Compound & Symmetry & Method & Remark & Result & experimental value \\
\hline
rhombohedral gallium(III) fluoride & - & MACE-MPA-0 (a learned potential that was trained on PBE), at its own relaxed structure and not DFT's & - & cell volume per atom 12.5 Å³ per atom & volume 11.77 Å³/atom (293 K, diffraction) \\
alpha-KNO3 & Pnma & HSEsol & - & lattice parameter a 6.337 angstrom; unit cell dimension b 5.376 angstrom; lattice constant c 9.117 angstrom & a = 6.431 Å (on the paper's own axes) \\
rutile zinc(II) fluoride & P4$_2$/mnm & BLYP & of the electrons alone, at long wavelengths & refr. index 1.60; optical anisotropy Δn 0.0371 & refractive index 1.497 (rutile, single crystal) \\
alunite (KAl$_3$(SO$_4$)$_2$(OH)$_6$) & - & MS2 & - & P-wave velocity 6.75 km/s; transverse speed of sound 4.24 km/s; θ$_{Debye}$ 641 K & - \\
CsMnBr$_3$ (caesium manganese bromide) & P6$_3$/mmc & BEEF-vdW & in its own antiferromagnetic order & magnetization M 0.00 Bohr magnetons per atom & - \\
TlHgCl3 & Pnma & SCAN & - & lattice parameter a 9.265 angstrom; unit cell dimension b 4.381 angstrom; lattice constant c 13.898 angstrom & a = 9.16, b = 4.355, c = 14.04 Å (powder X-ray diffraction, on the paper's own axes) \\
monoclinic aluminium molybdate & - & HSE06 & of the electrons alone, at long wavelengths & refr. index 1.70; optical anisotropy Δn 0.0199 & - \\
AuCl3 & P21/c & PBE+D3 & - & enthalpy of formation -0.35 eV atom⁻¹ & formation enthalpy -117.6 kJ/mol (298.15 K) \\
Tl$_2$TeI$_6$ & P2$_1$/c & revPBE+D3 & D3 may have made this false & cell volume per atom 43.3 Å³ per atom & volume 40.12 Å³/atom (diffraction) \\
braunite (Mn$_7$SiO$_{12}$) & - & PBE & - & spin moment per Mn atom 3.88 μ_B & - \\
gupeiite (triiron silicide) & - & vdW-DF2 & - & magnetization M 1.26 Bohr magnetons per atom & saturation moment per atom 1.27 μB (D0_3, 6.5 K, bulk, prepared at 800 C) \\
orthorhombic perovskite lanthanum gallium oxide & - & LAK & - & enthalpy of formation -2.96 eV atom⁻¹ & - \\
spinel zinc chromite & - & r2SCAN+U & - & second-order elastic constant C$_{33}$ 280 GPa; second-order elastic constant C$_{44}$ 93.2 GPa; second-order elastic constant C$_{66}$ 93.2 GPa & - \\
rocksalt niobium(IV) carbide & - & rev-vdW-DF2 & the same as without the splitting, since it is a metal in rev-vdW-DF2 & maximum Gamma-point phonon wavenumber with the LO-TO correction 529 1/cm & - \\
Rh (metallic rhodium) & Fm$\bar{3}$m & revPBE & - & isotropic modulus of rigidity 146 GPa; effective isotropic Young modulus Y 366 GPa; effective isotropic Poisson ratio 0.251; second-order elastic constant C$_{11}$ 392 GPa; second-order elastic constant C$_{12}$ 171 GPa; second-order elastic constant C$_{13}$ 171 GPa & shear modulus 147 GPa (fcc), Young's modulus 372 GPa (fcc), Poisson's ratio 0.27, C11 413 GPa (single crystal), C12 194 GPa (single crystal) \\
Ce$_3$Ga$_3$Ge$_2$O$_{10}$S$_3$ & P$\bar{6}$2c & vdW-DF2 & - & spin moment per Ce atom 0.93 μ_B & - \\
MnP-type nickel monosilicide & Pnma & HSE06+D3 & - & compression modulus 199 GPa & bulk modulus 165 GPa (powder, 300 K, synchrotron X-ray diffraction in a diamond anvil cell) \\
cubic Laves phase LuFe$_2$ & - & LDA & - & magnetization M 0.82 Bohr magnetons per atom & saturation moment per atom 0.99 μB (C15) \\
wolframite-type magnesium molybdate & P2/c & LDA & - & static k value 14.5 & MgMoO4 (C2/m): static permittivity 7 (polycrystal, microwave measurement) \\
CoF$_2$ (cobalt difluoride) & P4$_2$/mnm & PBE+U & - & enthalpy of formation -2.36 eV atom⁻¹ & formation enthalpy -157 kcal/mol (298 K) \\
rocksalt vanadium(II) oxide & Fm$\bar{3}$m & vdW-DF-cx & - & cell volume per atom 9.2 Å³ per atom & volume 8.74 Å³/atom (diffraction) \\
inverse spinel magnesium ferrite & Imma & LDA & - & compression modulus 175 GPa & MgFe2O4 (alloy, Fd-3m): bulk modulus 176.3 GPa (ultrasonics at 300 MPa) \\
cubic gallium monoarsenide & - & PET-MAD (a learned potential that was trained on r2SCAN), at its own relaxed structure and not DFT's & - & enthalpy of formation -0.44 eV atom⁻¹ & formation enthalpy -71 kJ/mol (298 K) \\
RbPSe$_6$ & Pca2$_1$ & HSE06+D3 & - & calculated band gap 2.67 eV & - \\